Calculated properties

Q: What does DFT-PBE give for Te2SeO9 (space group P-3m1) (at 16 GPa)?
A: The ρ is 5.398 g cm⁻³ and the relative volume change is -10.03 %.

Q: What does TPSS give for Pd5NiGe3 (space group Amm2) (-0.8% biaxial strain in the (001) plane)?
A: The volume is 14.4 Å^3/atom.

Q: What does MACE-MPA-0 (machine-learned potential) give for Pt3In5Al (space group P3m1)?
A: The lowest Γ-point phonon frequency excluding acoustic modes (imaginary reported as negative) is 38.79 1/cm.

Q: What does DFT-PBE give for MoNi3 (space group Pmmn)?
A: The DOS within ~0.2 eV of EF is 0.786 states/eV per atom.

Q: What does DFT-PBE give for Ta2WGe6 (space group C222) (-1.5% uniaxial strain along [100])?
A: The distance from W to its farthest first-shell neighbor is 2.912 Å and the mean strain normal to the load axis is 0.301 %.

Task: estimate the DFT (LDA) result for ordered Hf0.5Zr0.5O2 (space group Pc) (-1.5% biaxial strain in the (001) plane).
Answer: calculated Eg 3.92 eV

Task: estimate the DFT-PBE result for BiPCr2O6 (space group R3) (remark: not the ground state).
Answer: heat of formation -1.53 eV per atom

Q: What does DFT-PBE give for GaBAs2 (space group P-4m2) (remark: doubtful)?
A: The ε(0) is 14.9.

Q: What does DFT-r2SCAN give for hcp copper (space group P63/mmc) (remark: without LO-TO splitting)?
A: The highest-frequency Γ mode without LO–TO splitting is 259 1/cm.

Task: estimate the DFT-PBEsol result for NiCu7In4 (space group P-3m1).
Answer: volume 14.4 Å^3/atom

Task: estimate the SevenNet-l3i5 (machine-learned potential) result for 27R-silicon carbide.
Answer: heat of formation -0.27 eV per atom
In experiments on SiC (phase not stated), the formation enthalpy is -65.3 kJ/mol, or -0.338 eV/atom (298 K, marked uncertain).

Task: estimate the DFT-PBEsol result for BaSrIrO4 (space group I4mm).
Answer: volume 14.5 Å^3/atom

Task: estimate the PET-MAD-S 1.6 (machine-learned potential) result for La5Pb3 (space group P63/mcm).
Answer: heat of formation -0.75 eV per atom
In the lab, it shows a formation enthalpy of -577 kJ/mol, or -0.748 eV/atom (300 K, direct isoperibol calorimetry).

Task: estimate the DFT-PBEsol result for ordered Mg0.25Zn0.75S (space group P3m1) (-1.5% biaxial strain in the (0001) plane).
Answer: calculated Eg 2.24 eV
Measurements on Mg0.25Zn0.75S (alloy, P63mc) find a band gap of 3.95 eV (film, 300 K, optical transmission).

Q: What does PET-MAD-S 1.6 (machine-learned potential) give for TaNb2P3 (space group I4/mmm)?
A: The heat of formation is -0.63 eV per atom.

Q: What does DFT-PBE give for ZnSiN2 (space group P3m1)?
A: The electron band mass is 0.21 m_e.